DFT-PBE predicts that NaAlAsI (Fmmm) (+1% biaxial strain in the (010) plane) has an atomic volume of 28.5 Å^3/atom.
PET-MAD-S 1.6 (machine-learned potential) predicts that PbSiGe2 (Pmm2) (+1.6% uniaxial strain along [100]) has an atomic volume of 26.7 Å^3/atom.
Measurements on NaPF6 (Fm-3m) find a volume of 13.79 Å³/atom (diffraction). DFT-PBEsol gives NaPF6 (Fm-3m, #225) an atomic volume of 15.2 Å^3/atom.
In experiments on NbAs (I41md), the volume is 17.39 Å³/atom (diffraction). DFT-PBE predicts that the niobium arsenide NbAs (P63mc, #186) has an atomic volume of 20.9 Å^3/atom.
DFT (LDA) predicts that Ca2BiVO6 (I4/m) has an atomic volume of 12.6 Å^3/atom.
rev-vdW-DF2 gives W2Mo2SeTe7 (P3m1, #156) an atomic volume of 24.8 Å^3/atom.
r²SCAN+D3(BJ) gives the niobium tungsten molybdenum sulfide NbWMo2S8 (Imm2, #44) (+1% equibiaxial strain in (010)) an atomic volume of 18.5 Å^3/atom.
SevenNet-l3i5 (machine-learned potential) predicts that CuFeP (P-62m) has an atomic volume of 11.9 Å^3/atom.
DFT (r2SCAN) gives Ti5Al2C3 (R-3m) (+1.5% biaxial strain in the (0001) plane) an atomic volume of 13.5 Å^3/atom.
DFT-PBEsol predicts that V2W2CN3 (Pmm2, #25) (+1% equibiaxial strain in (001)) has an atomic volume of 9.5 Å^3/atom.
DFT (r2SCAN) predicts that CSi3 (Pmma, #51) has an atomic volume of 15.4 Å^3/atom.
As measured, unstrained Mo3Pt (Pm-3n) has a volume of 15.50 Å³/atom (diffraction). PET-MAD-S 1.6 (machine-learned potential) predicts that A15 Mo3Pt (+2% equibiaxial strain in (111)) has an atomic volume of 15.7 Å^3/atom.
DFT (LDA) gives intermetallic TiAl (R-3m, #166) an atomic volume of 15.9 Å^3/atom.
Experiment gives unstrained ZrNi (Cmcm) a volume of 16.65 Å³/atom (diffraction). PET-OMAD-S (machine-learned potential) gives B33 ZrNi (Cmcm, #63) (-0.8% equibiaxial strain in (001)) an atomic volume of 16.0 Å^3/atom.
In the lab, MnPd (P4/mmm) shows a volume of 14.84 Å³/atom (diffraction). DFT-PBE gives CuAu-I-type MnPd (remark: not the ground state) an atomic volume of 15.2 Å^3/atom.
MACE-MPA-0 (machine-learned potential) predicts that the yttrium mercury selenide Y2HgSe4 (P3m1, #156) (pressure: 1.5 GPa) has an atomic volume of 34.1 Å^3/atom.
In the lab, BN (F-43m) at ambient pressure shows a volume of 5.91 Å³/atom (diffraction). DFT (LDA) gives w-BN (pressure: 4 GPa) an atomic volume of 5.7 Å^3/atom.
DFT-PBEsol predicts that the rubidium vanadium oxide RbV2O5 (Pmmn, #59) has an atomic volume of 15.4 Å^3/atom.
DFT-PBE predicts that the gallium aluminum sulfide GaAlS3 (Cm, #8) has an atomic volume of 19.9 Å^3/atom.
PET-OMat-S (machine-learned potential) predicts that the indium gallium nitride In5GaN6 (P3m1, #156) (-3% equibiaxial strain in (0001)) has an atomic volume of 14.8 Å^3/atom.
Measurements on unstrained K2WO4 (C2/m) find a volume of 18.36 Å³/atom (diffraction). DFT-PBEsol predicts that K2WO4 (C2/m) (+1.6% biaxial strain in the (001) plane) has an atomic volume of 18.6 Å^3/atom.
DFT-PBEsol predicts that the indium gallium arsenide InGaAs2 (Cm, #8) (-2% equibiaxial strain in (001)) has an atomic volume of 24.7 Å^3/atom.
DFT (LDA) gives P2TaNbO8 (I-4m2, #119) an atomic volume of 10.4 Å^3/atom.
PET-OMat-S (machine-learned potential) gives the indium gold oxide InAuO (Cmme, #67) (pressure: 15 GPa) an atomic volume of 16.3 Å^3/atom.